Compound  Symmetry  Case  expt.  Theory  Remark  Result
hexagonal CdAs  #194  -  -  GGA-PBE  -  average volume per atom 23.2 Å^3/atom
cubic LiAuGa2  #225  -  -  GGA-PBEsol  -  bulk elastic modulus 82 GPa
Mo3S4Te2  -  atomically thin sheet, +0.8% uniaxial strain along a shortest lattice vector  -  GGA-PBE  doubtful  EA 3.34 eV
trigonal LiCaAlF6  #149  -  -  PET-MAD-S 1.6 (machine-learned potential)  without LO-TO splitting  ω_max(Γ) 577 cm-1
hexagonal PbTaTe3  #194  at 2 GPa  -  GGA-PBEsol  -  unit-cell edge length a 7.530 Å; unit-cell edge length c 5.680 Å; calculated density 9.180 g/cm3; mean nearest-neighbour (NN) spacing 2.910 Å; shortest bond length from Te to its first coordination sphere 2.774 Å; maximum first-shell bond length around tellurium 2.774 Å
α-cristobalite SiO2  #92  at 1.5 GPa  SiO2 (P42/mnm) at ambient pressure: optical gap 8.75 eV (single crystal, 290 K, optical absorption threshold)  HSE06+D4  -  calculated direct gap Eg,dir 7.563 eV
tetragonal ordered Mg0.5Zn0.5Te  #115  -  -  MACE-MPA-0 (machine-learned potential)  -  average volume per atom 32.2 Å^3/atom
rhombohedral ZrTaC2  #166  +1.2% uniaxial strain along [0001]  -  GGA-PBEsol  -  DOS near EF (about ±0.2 eV) 0.284 states/eV per atom; Fermi-surface average of vF 7.259 10⁵ m/s; strain energy 2.263 meV per atom; uniaxial stress (tension positive) 5.285 GPa
Al2S3  Cc  on the lattice of Ga2S3  unstrained Al2S3 (P61): band gap 4.1 eV  GW (G0W0 from PBE)  -  calculated Eg 4.33 eV
monoclinic ordered NiGe0.25Si0.75  #6  -  -  revPBE  -  enthalpy of formation -0.39 eV per atom
cubic BaTiO3  Pm-3m  +4.5% uniaxial strain along [001]  unstrained BaTiO3 (phase not stated): electron mass 10 m_e (smallest effective mass, slightly oxygen-deficient)  PBE+U  -  CBM effective mass 0.69 m0
monoclinic Li3Co2NiO6  #12  -1.6% biaxial strain in the (001) plane  -  PET-OMat-S (machine-learned potential)  -  average volume per atom 8.2 Å^3/atom
PbO  -  atomically thin sheet  -  HSE  -  calculated Eg 3.59 eV
monoclinic PbSbS2Br  #12  +2% uniaxial strain along [100]  -  r2SCAN+rVV10  -  average volume per atom 28.4 Å^3/atom
PbSe  -  atomically thin sheet  -  GFN1-xTB (tight binding)  without LO-TO splitting  ω_max(Γ) 200 cm-1
trigonal ordered CdS0.25Se0.25Te0.5  #156  P3m1 order with 10% unlike pairs  -  LAK  doubtful: it includes the strain energy of another functional's geometry  energy measured from that of the P3m1 ordering with an unlike-pair fraction of 20% -1.500 meV per atom
cubic TiSiO4  #216  -  -  PET-MAD-S 1.6 (machine-learned potential)  -  average volume per atom 20.4 Å^3/atom
orthorhombic PbTiO3  #38  -  -  LDA  -  calculated Eg 2.10 eV
wurtzite GaAs  #186  -  GaAs (F-43m): volume 22.59 Å³/atom (diffraction)  GGA-PBE  -  average volume per atom 23.7 Å^3/atom
rhombohedral ordered Cd0.5Hg0.5S0.5Te0.5  #160  at 1 GPa  -  MACE-MPA-0 (machine-learned potential)  -  average volume per atom 31.1 Å^3/atom
cubic Nb3Ir  #223  -  -  GGA-PBEsol  -  DOS near EF (about ±0.2 eV) 0.672 states/eV per atom
Li4AlGa3O8  P1  -2.4% biaxial strain in the (001) plane  -  r²SCAN  -  unit-cell edge length a 4.860 Å; unit-cell parameter b 5.239 Å; unit-cell edge length c 6.475 Å; calculated density 3.947 g/cm3; mean nearest-neighbour (NN) spacing 1.842 Å; shortest bond length from Al to its first coordination sphere 1.756 Å
hexagonal Cs3Cl2I  #187  -  -  HSE06@PBE  -  calculated Eg 4.61 eV
tetragonal NaFeNb2O6  #123  at 10 GPa  -  r²SCAN  -  DOS near EF (about ±0.2 eV) 0.418 states/eV per atom; spin polarization near EF -68.43 %; highest spin magnetic moment among all atomic sites 3.286 μB